SG4 predicts that NbAuLi (Cmme, orthorhombic) has a volume of 16.5 Å³/atom.
DFT (r2SCAN) predicts that Sr6S5Se (C2/m, monoclinic) (+2.25% biaxial strain parallel to (001)) has a volume of 28.9 Å³/atom.
MS0 gives Na3H2F (I4/mmm) a volume of 12.8 Å³/atom.
hybrid DFT (HSE06) gives Ta5In3 (Cmmm, orthorhombic) a volume of 19.0 Å³/atom.
DFT (r2SCAN) predicts that V5Ni (P-1, triclinic) has a volume of 12.7 Å³/atom.
SevenNet-l3i5 (machine-learned potential) predicts that LiLuNiSn (F-43m, cubic) (-1% biaxial strain parallel to (001)) has a volume of 16.6 Å³/atom.
r2SCAN+SOC predicts that Ag2ZrCl6 (R-3, rhombohedral) has a volume of 25.4 Å³/atom.
r2SCAN+D3(BJ)-ATM predicts that Zn4Te3Se (Amm2) has a volume of 28.1 Å³/atom.
LC-ωPBE gives Tl2SBr5Cl (I4mm, tetragonal) a volume of 29.8 Å³/atom.
Experimentally, TiZn2 (P63/mmc) has a volume of 15.19 Å³/atom (diffraction). SCAN+rVV10 gives TiZn2 (P-62m) a volume of 14.5 Å³/atom.
DFT (PBEsol) gives Hf2NbIn (Cmmm) a volume of 20.3 Å³/atom.
DFT (r2SCAN) predicts that In2Al5As4Bi3 (R3m, rhombohedral) has a volume of 28.2 Å³/atom.
Measurements on CaSiO3 (P-1) find a volume of 12.18 Å³/atom (diffraction). hybrid DFT (HSE06) gives cubic CaSiO3 perovskite (Pm-3m) a volume of 9.1 Å³/atom.
AM05 predicts that CsAlSi (P-6m2, hexagonal) has a volume of 32.1 Å³/atom.
rVV10 predicts that Sb3GaSe3STe2 (Cm, monoclinic) has a volume of 29.4 Å³/atom.
DFT (r2SCAN) gives WRuNi2 (I4/mmm, tetragonal) a volume of 12.5 Å³/atom.
DFT-LDA predicts that RbGaTe2 (I4/mcm, tetragonal) has a volume of 31.2 Å³/atom.
hybrid DFT (HSE06) predicts that SrHSCl (P63mc, hexagonal) has a volume of 29.2 Å³/atom.
MACE-MPA-0 (machine-learned potential) predicts that scheelite strontium tungsten oxide (+1.5% [110] uniaxial strain) has a volume of 15.5 Å³/atom.
DFT (PBEsol) predicts that Y6In2GaP3 (C2/m) (+1% biaxial strain in the (010) plane) has a volume of 25.0 Å³/atom.
DFT (r2SCAN) predicts that Y2MoAl3 (R-3m, rhombohedral) has a volume of 20.1 Å³/atom.
DFT (PBEsol) predicts that HfTe (P-6m2) (remark: doubtful: two programs disagree under PBEsol) has a volume of 22.6 Å³/atom.
rVV10 predicts that ZrAs2O6F2 (P-3m1, trigonal) has a volume of 15.0 Å³/atom.
As measured, unstrained CdO (Fm-3m) has a volume of 12.95 Å³/atom (diffraction). DFT (r2SCAN) gives B1 cadmium monoxide (+0.8% biaxial strain parallel to (001)) a volume of 13.1 Å³/atom.